Simulation summary

Within DFT-LDA, a neutral Au-on-In antisite (Au(In)) (next to 3 Ag, 5 Au and 2 In) in Ag₂Au₃In₃ (C2/m) (24-atom cell, from the pure elements) (remark: doubtful: it includes the strain energy of another functional's geometry) is found to have a formation energy E_f of 0.6 eV.
Within MS1, a (311)-oriented BaSr surface (Fd-3m) (11.5 Å film) is found to have a DOS near EF (about ±0.2 eV) of 1.574 states/eV per atom.
Au on the Ir site (Au(Ir)) in Ca₄Ir (Pm-3m) (1 in 8) was studied in vdW-DF2, where its DOS near EF (about ±0.4 eV) equals 0.687 states/eV per atom.
Measurements on undoped O4SnSr2 (Cmce) find an optical gap of 4.6 eV (roughly, at an unstated temperature, by optical absorption). Within AM05, Na on the Sn site (Na(Sn)) in O₄SnSr₂ (P4₂/ncm) (1 in 4) is found to have a calculated largest gap near EF of 2.616 eV and a calculated E_gap (HOMO-LUMO) of 0.000 eV.
Within DFT (PBEsol), Cs₂In₄KO₄Rb (P1) is found to have a me* of 0.43 m_e.
A neutral Mg monovacancy (V(Mg)) in CsMg₂RbSb₂ (P4mm) (24-atom cell) was studied in r2SCAN meta-GGA, where its average outward displacement of the defect's nearest neighbors equals 0.044 Å and its largest host-atom relaxation distance equals 0.153 Å.
Within HSE06 hybrid DFT, a (001)-oriented NdP surface (Fm-3m) (5.8 Å film) is found to have a highest spin moment of any atom of 2.853 μB.
Within HSEsol+SOC, a sheet of AgSb2F12 (P-1) (2 layers) is found to have a work function of 10.3 eV.
Within r2SCAN meta-GGA, a neutral Y-on-Hf antisite (Y(Hf)) in GeHfY (P4/nmm) (24-atom cell) is found to have an average outward displacement of the defect's nearest neighbors of 0.056 Å and a largest host-atom relaxation distance of 0.057 Å.
Cl₄CrRb₂ (I4/mmm) was studied in PBEsol+SOC, where its net magnetization equals 0.6 μ_B/atom.
Within HSE06 hybrid DFT, the (110) surface of Ti4FeZn (P4/mmm) (10.4 Å film) is found to have a calculated bandgap of 0.0 eV.
Within HSE06 hybrid DFT, a (100)-oriented MgO₄Se surface (I-4) (10.8 Å film) (remark: doubtful: it includes the strain energy of another functional's geometry) is found to have a surface energy per unit area of 0.4 J m⁻².
Within DFT (PBEsol), a neutral O monovacancy (V(O)) in K₂O₆RuSc (Fm-3m) (40-atom cell) is found to have a DOS near EF (about ±0.4 eV) of 0.455 states/eV per atom.
Co on the vanadium site (Co(V)) in trirutile O₆Ta₂V (1 in 4) was studied in PBEsol0 (remark: not the ground state), where its calculated largest gap near EF equals 1.982 eV, its calculated E_gap (HOMO-LUMO) equals 1.982 eV, its cell spin magnetic moment equals 12 μB and its highest spin moment of any atom equals 2.706 μB.
Cu₂YZn₃ (P6/mmm) was studied in r2SCAN+SOC, where its DOS near EF (about ±0.4 eV) equals 0.438 states/eV per atom.
Within DFT (PBEsol), Ni₅Pt₆Si (Cmmm) is found to have a DOS near EF (about ±0.4 eV) of 1.317 states/eV per atom, a degree of spin polarisation around EF of -32.00 %, an isotropic shear modulus μ (Hill approximation) of 89.43 GPa, a VRH-averaged elastic modulus E of 239.7 GPa, a highest spin moment of any atom of 0.666 μB and a Poisson's ratio (Hill) of 0.340.